Task: estimate the r2SCAN+rVV10 result for Cd (R-3m).
Answer: volume 21.5 Å³ per atom
When Cd (P63/mmc) is measured, the volume is 21.59 Å³/atom (diffraction).

Task: estimate the r2SCAN result for CHfO32Sc7V7 (No. 8).
Answer: volume 11.4 Å³ per atom

Q: What does r2SCAN give for As7Ga8Sb (No. 25)?
A: The volume is 23.5 Å³ per atom.

Q: What does PBE0 give for Ca11Mg21Na2O36Pt2 (No. 8)?
A: The volume is 10.9 Å³ per atom.